ZrSiC2 (R3m), neutral Zr-on-Si antisite, 28-atom cell, from the pure elements; PBEsol; formation enthalpy -0.36 eV
layered LiTiO₂, titanium-site bismuth, Bi doping level: 14.3%; r2SCAN+rVV10 (remark: doubtful); average DOS within approximately ±0.4 eV of the Fermi level 0.376 states/eV per atom
ordered Sr₀.₂₅Ca₀.₇₅Mg₂ (No. 156); PET-MAD-S 1.6 (machine-learned potential); polycrystalline shear wave velocity 3.121 km s⁻¹; θD from the mean sound velocity 332.9 K
PdPt₃S₄ (palladium platinum sulfide) (No. 69); r2SCAN; formation energy per atom -0.53 eV per atom
Li8Pt8ZnGa15 (F-43m); RPBE; average DOS within approximately ±0.4 eV of the Fermi level 0.234 states/eV per atom
body-centered cubic Mo, (110) surface plane, 4.5 Å thick film; r2SCAN+D3(BJ)-ATM+SOC; workfunction 4.42 eV [expt.: work function 4.95 eV ((110) face)]
β-Sn3N4 (P63/m), neutral Cu interstitial, 28-atom cell; PBE; largest host-atom relaxation distance 0.682 angstrom
L21 Co₂FeSi; WC (remark: doubtful); average DOS within approximately ±0.2 eV of the Fermi level 0.885 states/eV per atom; spin polarization ratio near the Fermi energy -57.81 %
LiCuS₂ (lithium copper sulfide) (No. 58), (100) surface plane, 11.7 Å thick film; HSEsol; theoretical VBM–CBM gap 1.11 eV
WTiS₂Te₂ (No. 187), neutral tungsten vacancy defect, 24-atom simulation cell; vdW-DF2 (remark: doubtful); average DOS within approximately ±0.4 eV of the Fermi level 0.885 states/eV per atom; cell spin magnetic moment 0.068 μ_B
scheelite-type HfSiO4 (I41/a); PBEsol; mean atomic volume 9.7 Å³/atom [expt.: HfSiO4 (I41/amd): volume 10.73 Å³/atom (diffraction)]
Mo-Al compound MoAl₂ (No. 65), (010) surface plane, 6.1 Å thick film; PBE; average DOS within approximately ±0.2 eV of the Fermi level 0.871 states/eV per atom
r-BN (R3m), sheet, 1 layer; rev-vdW-DF2; ionisation energy 5.97 eV
ordered Si₀.₅Ge₀.₁₂₅Sn₀.₃₇₅ (No. 8), germanium-site antimony, on 1 of 4 sublattice sites; PBE; lattice parameter a 8.434 angstrom; cell length b 8.497 angstrom; unit-cell parameter c 5.965 angstrom; mean distance between the dopant and its 4 nearest neighbours 2.724 angstrom; ΔV_atom/V_atom 1.718 %
ThTe₃ (thorium telluride) (No. 11), 2D sheet, layer count 2; r2SCAN+rVV10; ionisation energy 5.78 eV
Ge2SbAsTe5 (P3m1), neutral As-on-Ge antisite (site 2 of 2), 36-atom cell, from the pure elements; rev-vdW-DF2; formation enthalpy 0.69 eV
WMoSe₂Te₂ (No. 6), selenium-site antimony (site 3 of 4), Sb doping level: 25%; PBE; average DOS within approximately ±0.4 eV of the Fermi level 0.356 states/eV per atom
ordered Ge₀.₅Si₀.₅O₂ (No. 31); MACE-MPA-0+D3(BJ) (machine-learned potential); mean atomic volume 8.7 Å³/atom
B2 CoGa (No. 221); PET-OMat-S (machine-learned potential); formation energy per atom -0.27 eV per atom [expt.: formation enthalpy -71 kJ/mol (B2)]
alpha-Sr₂VO₄ (No. 139), (001) surface plane, 12.6 Å thick film; PBEsol; workfunction 1.82 eV
Ti₃CN₂ (No. 164), nitrogen-site sulfur, on 1 of 8 sublattice sites; PBE; lattice parameter a 3.073 angstrom; unit-cell parameter c 7.519 angstrom; mean distance between the dopant and its 6 nearest neighbours 2.348 angstrom; ΔV_atom/V_atom 4.693 %
ordered MgS₀.₅Se₀.₅ (No. 115), selenium-site arsenic, on 1 of 8 sublattice sites; r2SCAN+D4; cell spin magnetic moment 1 μ_B; largest local magnetic moment (spin contribution) 0.334 μ_B
CoNiSi₄ (cobalt nickel silicide) (No. 12), (001) surface plane, 12.8 Å thick film; WC (remark: doubtful: it includes the strain energy of another functional's geometry); surface energy 2.07 J/m^2
TiMoS₄ (titanium molybdenum sulfide) (No. 187), sulfur-site phosphorus (next to 3 Mo), on 1 of 16 sublattice sites; r2SCAN+D3(BJ); ΔE_sub 1.80 eV
KRbH2 (P4/mmm), O substituting for H, 25% O; PBEsol; lattice parameter a 3.360 angstrom; unit-cell parameter c 6.812 angstrom; mean distance between the dopant and its 14 nearest neighbours 3.109 angstrom; ΔV_atom/V_atom -4.995 %
FeB-type TiSi, (100) surface plane, 16.3 Å thick film; r2SCAN+rVV10; workfunction 2.95 eV
CdHg₂Te₃ (cadmium mercury telluride) (No. 156), neutral cadmium vacancy defect, supercell size: 24 atoms, reference: pure elements; revPBE (remark: doubtful: it includes the strain energy of another functional's geometry); formation enthalpy 1.82 eV
MnP-type NiSi (No. 62), silicon-site antimony, on 1 of 16 sublattice sites; PBEsol; lattice parameter a 5.146 angstrom; cell length b 3.392 angstrom; unit-cell parameter c 5.554 angstrom; mean distance between the dopant and its 8 nearest neighbours 2.548 angstrom; ΔV_atom/V_atom 2.735 %
3R-TaSe₂, 2D sheet, 1L nanosheet; PBEsol; theoretical VBM–CBM gap 0.00 eV [expt.: bulk TaSe2 (R3m): band gap 0 eV (a metal, no gap)]
In2AlAs3 (Imm2), (010) surface, 12.6 Å film; PBEsol; CBM depth below vacuum 4.06 eV
tetragonal GeO₂, (100) surface plane, 20.1 Å thick film; PBE; theoretical minimum direct band gap 1.519 eV [expt.: bulk GeO2 (rutile, P42/mnm): band gap 4.6 eV (single crystal, spectroscopic ellipsometry)]
AgGaO2 (P3m1); MACE-MPA-0 (machine-learned potential); formation energy per atom -1.08 eV per atom